First-principles data

Calculations on rhombohedral Ca<sub>3</sub>AlGeTe<sub>2</sub> (space group R3m, #160) with r2SCAN+rVV10 yield a V/N of 28.0 Å³/atom.

Calculations on monoclinic Ge<sub>3</sub>Te<sub>2</sub>Cl<sub>6</sub> (space group P2<sub>1</sub>/c, #14) with r2SCAN+rVV10 yield a V/N of 32.6 Å³/atom.

With r2SCAN meta-GGA, we obtain for tetragonal AgP<sub>3</sub> (space group I-42d, #122) a V/N of 19.5 Å³/atom.

Calculations on BaLaGe6 (space group P-6m2) with r2SCAN meta-GGA yield a V/N of 23.7 Å³/atom.

With r2SCAN meta-GGA, we obtain for cubic Hf<sub>6</sub>InSb (space group Pm-3, #200) a V/N of 21.5 Å³/atom.

With r2SCAN+rVV10, we obtain for tetragonal CsGaTe<sub>2</sub> (space group I4/mcm, #140) a V/N of 36.5 Å³/atom. In experiments on CsGaTe2 (C2/c), the volume is 38.40 Å³/atom (diffraction).

Calculations on orthorhombic Nb<sub>2</sub>WTe<sub>3</sub>S<sub>6</sub> (space group Pmc2<sub>1</sub>, #26) with vdW-DF3-opt2 yield a V/N of 22.5 Å³/atom.

Calculations on tetragonal ZnPt<sub>4</sub>S<sub>5</sub> (space group I-4m2, #119) with r2SCAN meta-GGA yield a V/N of 18.9 Å³/atom.

With r2SCAN+rVV10, we obtain for trigonal TlBi<sub>2</sub>Te<sub>3</sub> (space group P-3m1, #164) a V/N of 34.0 Å³/atom.

Calculations on P2Se3 (space group P21/c) with r2SCAN+rVV10 yield a V/N of 25.3 Å³/atom.

With DFT (PBEsol), we obtain for hexagonal Nb<sub>2</sub>BSe (space group P6<sub>3</sub>/mmc, #194) a V/N of 14.8 Å³/atom.

Calculations on monoclinic Ba<sub>2</sub>MgO<sub>3</sub> (space group C2/c, #15) with r2SCAN meta-GGA yield a V/N of 17.7 Å³/atom.

With HSE06 hybrid DFT, we obtain for La8Ga2Ti2O19 (space group Pm) a V/N of 15.9 Å³/atom.

Calculations on hexagonal TiTa<sub>2</sub>N<sub>3</sub> (space group P6<sub>3</sub>/mmc, #194) with r2SCAN meta-GGA yield a V/N of 10.3 Å³/atom.

With r2SCAN meta-GGA, we obtain for rhombohedral BaGe<sub>2</sub>B<sub>6</sub> (space group R3m, #160) a V/N of 14.7 Å³/atom.

With DFT-LDA, we obtain for TiIrBe2 (space group Fm-3m) a V/N of 10.9 Å³/atom.

Calculations on TiCu5AgBe3 (space group P4mm) with r2SCAN meta-GGA yield a V/N of 11.5 Å³/atom.

With r2SCAN+D4, we obtain for orthorhombic Pt<sub>2</sub>Te (space group Cmcm, #63) a V/N of 20.9 Å³/atom.

Calculations on Ta<sub>2</sub>GaC MAX phase with r2SCAN meta-GGA yield a V/N of 14.2 Å³/atom.

With DFT (PBEsol), we obtain for monoclinic CaHf<sub>3</sub>S<sub>6</sub> (space group C2/m, #12) a V/N of 21.8 Å³/atom.

With r2SCAN meta-GGA, we obtain for cubic Ir<sub>3</sub>Ga<sub>3</sub>Ge<sub>4</sub> (space group Im-3m, #229) a V/N of 16.6 Å³/atom.

Calculations on tetragonal SrCaAuSb (space group P4/nmm, #129) with r2SCANh yield a V/N of 28.4 Å³/atom.

Calculations on rhombohedral Li<sub>7</sub>N<sub>2</sub>H (space group R-3m, #166) with r2SCAN+rVV10 yield a V/N of 10.6 Å³/atom.

With r2SCAN meta-GGA, we obtain for tetragonal rubidium metaphosphate (space group P-42<sub>1</sub>c, #114) a V/N of 16.3 Å³/atom. When RbPO3 (P21/c) is measured, the volume is 16.50 Å³/atom (diffraction).

Calculations on Mg5Al6O14 (space group P1) with r2SCAN meta-GGA yield a V/N of 9.4 Å³/atom.

Calculations on monoclinic RbSb<sub>2</sub>O<sub>4</sub>(PO<sub>4</sub>) (space group C2/c, #15) with r2SCAN meta-GGA yield a V/N of 14.0 Å³/atom.

Calculations on Y4Tc6RuRh (space group P-3m1) with r2SCAN meta-GGA yield a V/N of 18.1 Å³/atom.

Calculations on hexagonal Li<sub>4</sub>Pd<sub>3</sub>Pt (space group P-6m2, #187) with r2SCAN meta-GGA yield a V/N of 13.7 Å³/atom.

Calculations on cubic K<sub>4</sub>Al<sub>4</sub>Sn<sub>19</sub> (space group I-43m, #217) with r2SCAN+rVV10 yield a V/N of 31.3 Å³/atom.

Calculations on InGa3S4 (space group P63/mmc) with r2SCAN+rVV10 yield a V/N of 22.9 Å³/atom.

Calculations on monoclinic Sc<sub>2</sub>Ti<sub>3</sub>O<sub>9</sub> (space group C2/c, #15) with r2SCAN meta-GGA yield a V/N of 10.9 Å³/atom.

Calculations on trigonal LiHfCdB<sub>3</sub> (space group P-3m1, #164) with r2SCAN meta-GGA yield a V/N of 12.4 Å³/atom.